First-principles data

compound, space group, case, method, result, experimental value
hexagonal scandium monoarsenide (ScAs), "P6_3/mmc, #194", -, HSEsol, calculated energy gap 0.0 eV, "ScAs (Fm-3m): band gap = 0 eV (metallic, no gap)"
monoclinic CaPrMgFeO6, "P2_1, #4", -, DFT-r2SCAN, heat of formation -2.7 eV/atom, -
hexagonal Cu3In, "P6_3/mmc, #194", -, r2SCAN+rVV10, shear modulus μ 39 GPa; Young's modulus of elasticity 108 GPa, -
AuInO2, R-3m, (01-15) surface, r2SCAN+rVV10, surface formation energy 1.2 J m⁻², -
Na2BiNi2V3O12, I41/acd, temperature: 300, r2SCAN+U, relative weight of four-phonon processes in the scattering of heat-conducting phonons at 300 K (r2SCAN+U Boltzmann transport) 16.0 %; MFP above which phonons contribute half of κ_L at 300 K from the Boltzmann transport equation with r²SCAN+U 7.9 nm, -
VRu3, Pm-3m, -, DFT-PBEsol, density ρ 11.09 g/cm^3; formation energy with respect to competing phases 75 meV atom⁻¹; density of states at the Fermi energy 1.12 per eV per atom, -
tetragonal CaPb4Te5, "I4/m, #87", "wavelength: 850, thickness: 600, diameter: 5, bias: 1.2, gap: HSE06, bands: hse06", AMSET (on HSE06's bands), electron mobility in the photodiode 148.9 cm2/V·s; μ_p in the photodiode 166.8 cm2/V·s, -
monoclinic CoNiSi, "C2/m, #12", -, DFT-r2SCAN, mean atomic volume 11 A^3/atom, -